monoclinic MgHgW2O8 [P2] / CHGNet 0.3.0 (machine-learned potential) / mean atomic volume 13 Å3/atom
GaAlNAs [R3m], +1.5% biaxial strain in the (0001) plane / LDA (VWN) / density of states within about 0.2 eV of the Fermi energy 0.131 states/eV per atom
rock-salt NaBr [Fm-3m] / DFT (r2SCAN) / mean atomic volume 26 Å3/atom; vs measured: volume = 26.64 Å³/atom (diffraction)
monoclinic In3Cu5O4 [C2], biaxial ε∥ = -1%, (001) plane / DFT (r2SCAN) / mean atomic volume 17 Å3/atom
tetragonal Ge2BC2 [I4/mmm] / r²SCAN+SOC / formation energy per atom 1.0 eV per atom
CuAc4HgGe2 [R-3m] / DFT (PBEsol) / density of states within about 0.2 eV of the Fermi energy 0.903 states/eV per atom
orthorhombic HfZrNb2N4 [Pmmm], +2.25% biaxial strain in (100), no Poisson relaxation / DFT (PBEsol) / density of states within about 0.2 eV of the Fermi energy 0.475 states/eV per atom
monoclinic Cu2IrAg [C2/m] / PW91 / density of states within about 0.2 eV of the Fermi energy 0.695 states/eV per atom / Fermi-surface average of vF 3.806 10⁵ m/s
CsCrF5 [Pmc21] / PBE+U / mean atomic volume 19 Å3/atom
wurtzite aluminium antimonide / GW (G0W0@PBE) / calculated direct gap Eg,dir 1.520 eV; vs measured: AlSb (F-43m): smallest direct gap = 2.22 eV (single crystal, 300 K, p-type, electroreflectance)
NaBiTi2O6 [R3], +1.6% uniaxial strain along [0001], other dimensions held / DFT (r2SCAN) / avg. NN distance rNN 1.962 Å / minimum first-shell coordination distance d_min of Na 2.462 Å / first-shell Na bond distance (max.) 2.495 Å
rhombohedral CdCoS2 [R3m] / PET-OMat-S (machine-learned potential) / mean atomic volume 22 Å3/atom
trigonal Li18Sn5Si3 [P3m1] / PET-OMat-S (machine-learned potential) / mean atomic volume 17 Å3/atom
tetragonal Ta2FeC2 [P4/mbm] / DFT (PBE) / maximum local spin moment 1.730 μB
B1 tantalum monocarbide / DFT (PBEsol) / mean atomic volume 11 Å3/atom; vs measured: volume = 11.04 Å³/atom (diffraction)
cubic Rb2AgSbCl6, biaxial ε∥ = +2.4%, (111) plane / DFT (PBEsol) / calculated direct gap Eg,dir 2.115 eV
rhombohedral BaSr2TiMoO8 [R3m] / DFT (PBEsol) / mean atomic volume 15 Å3/atom
orthorhombic Rb4CoVO6 [Amm2] / PBE+U / total magnetic moment per atom 0.0 μB per atom
perovskite TiFeO3 [Pnma], biaxial ε∥ = -1%, (100) plane / DFT (PBEsol) (remark: not the ground state) / cell length a 5.249 Å / lattice parameter b 7.329 Å / unit cell dimension c 5.047 Å / ρ_calc 5.190 g/cm^3 / avg. NN distance rNN 1.966 Å / minimum first-shell coordination distance d_min of O 1.954 Å; vs measured: unstrained TiFeO3 (ilmenite, R-3): density = 4.7 g/cm³
orthorhombic Ta2O5 (tantalum(V) oxide) [Cmmm], P2/m before relaxation / MACE-MPA-0 (machine-learned potential) / mean atomic volume 14 Å3/atom; vs measured: Ta2O5 (Pmmm): volume = 12.73 Å³/atom (diffraction)
Sc2PdO3S [P-6m2] / DFT (PBEsol) / calculated band gap Eg 0.0 eV
monoclinic SnSSe [C2/m], +2% [010] uniaxial strain / PBE+D3(BJ) / mean atomic volume 24 Å3/atom
wurtzite CdS [P63mc], +3% biaxial strain in the (0001) plane, other dimensions held / HSE06@PBE / calculated direct gap Eg,dir 1.815 eV; vs measured: unstrained CdS (greenockite, P63mc): band gap = 2.4 eV
tetragonal InLiO [P4/mmm], biaxial ε∥ = -2.25%, (001) plane / DFT-LDA / density of states within about 0.2 eV of the Fermi energy 0.134 states/eV per atom / E_strain 7.565 meV/atom / mean in-plane stress (negative in compression) -4.637 GPa
SiGe [P63/mmc] / DFT (PBEsol) (remark: doubtful) / Fermi-surface average of vF 10.97 10⁵ m/s
double perovskite La2CrFeO6 [R-3] / WC (remark: not the ground state; doubtful: it includes the strain energy of another functional's geometry) / formation energy per atom -2.6 eV per atom
Cd2Hg2STe3 [Pm], -1.2% biaxial strain in the (100) plane / PW91 / E_strain 1.086 meV/atom / mean in-plane stress (negative in compression) -0.452 GPa
rhombohedral InGa3P4 [R3m] / DFT-LDA / calculated band gap Eg 0.6 eV
InCuO [C2/c], at 5 GPa / DFT (r2SCAN) / calculated band gap Eg 0.0 eV
Cs [Im-3m] / DFT (PBE) / density of states within about 0.2 eV of the Fermi energy 1.270 states/eV per atom / Fermi-surface average of vF 5.495 10⁵ m/s
Pt3P [I-4] / DFT (PBE) / density of states within about 0.4 eV of the Fermi energy 0.565 states/eV per atom
WMo3S8 [P-6m2] / rVV10 / calculated direct gap Eg,dir 1.414 eV